We ran G₀W₀@r²SCAN on KNaBaO₂ [P2₁/m] and found that its computed band gap by G0W0 is 4.70 eV.
We ran G₀W₀@r²SCAN on RaBa(O₂)₂ [C2/m] and found that its computed band gap by G0W0 is 4.82 eV.
When Li₂SrS₂ [P3̄m1] is calculated with G₀W₀@r²SCAN, the computed band gap by G0W0 is 5.24 eV.
When Sn₃GeS₈ [P2/m] is calculated with G₀W₀@r²SCAN, the computed band gap by G0W0 is 2.30 eV.
We ran G₀W₀@r²SCAN on La₂AlO₃N [I4mm] and found that its computed band gap by G0W0 is 2.46 eV.
When Cs₁₂HfSiTe₂F₁₆ [Cmmm] is calculated with G₀W₀@r²SCAN, the computed band gap by G0W0 is 4.83 eV.
We ran G₀W₀@r²SCAN on WO₃ [Pnma] and found that its computed band gap by G0W0 is 2.80 eV. Experiment gives WO3 (P21/c) a band gap of 2.8 eV (approximate).
We ran G₀W₀@r²SCAN on Ge₄Se₇F₂ [C2] and found that its computed band gap by G0W0 is 2.69 eV.
We ran G₀W₀@r²SCAN on CsNbOF4 [C2] and found that its computed band gap by G0W0 is 7.99 eV.
When Cs₃Al₂H₃F₆ [P6₃/mmc] is calculated with G₀W₀@r²SCAN, the computed band gap by G0W0 is 8.41 eV.
When Li3Ba3Sm2ScO9 [C2221] is calculated with G₀W₀@r²SCAN (remark: 4f levels left out), the computed band gap by G0W0 is 5.04 eV.
We ran G₀W₀@r²SCAN on Cs7CaTe5F23 [P-1] and found that its computed band gap by G0W0 is 4.84 eV.
We ran G₀W₀@r²SCAN on Al₄(P₂S₆)₃ [C2] and found that its computed band gap by G0W0 is 3.82 eV.
When NaGeSi₂BO₈ [P1̄] is calculated with G₀W₀@r²SCAN, the computed band gap by G0W0 is 8.17 eV.
When gamma-Si₃N₄ [Fd3̄m] is calculated with G₀W₀@r²SCAN, the computed band gap by G0W0 is 5.46 eV. In the lab, it shows a band gap of 4.8 eV (cubic spinel, powder, soft X-ray absorption and emission spectroscopy).
When InO(NO₃) [P2₁/c] is calculated with G₀W₀@r²SCAN, the computed band gap by G0W0 is 4.84 eV.
When Ba₆Al₂TeO₁₂ [Fmmm] is calculated with G₀W₀@r²SCAN, the computed band gap by G0W0 is 4.73 eV.
When BiGaHf₂Ti₄O₁₆ [P2] is calculated with G₀W₀@r²SCAN, the computed band gap by G0W0 is 3.27 eV.
We ran G₀W₀@r²SCAN on InCrNbO₇ [R3̄] and found that its computed band gap by G0W0 is 3.93 eV.
When CsAt [Pm3̄m] is calculated with G₀W₀@r²SCAN, the computed band gap by G0W0 is 5.16 eV.
We ran G₀W₀@r²SCAN on CdAs₂O₆ [P3̄1m] and found that its computed band gap by G0W0 is 4.92 eV.
We ran G₀W₀@r²SCAN on Ba₂HfO₄ [I4/mmm] and found that its computed band gap by G0W0 is 5.33 eV.
When MgC₂ [P4₂/mnm] is calculated with G₀W₀@r²SCAN, the computed band gap by G0W0 is 4.75 eV.
When NaPrO₂ [I4₁/amd] (against: Si) is calculated with G₀W₀@r²SCAN (remark: 4f levels left out), the computed band gap by G0W0 is 5.50 eV.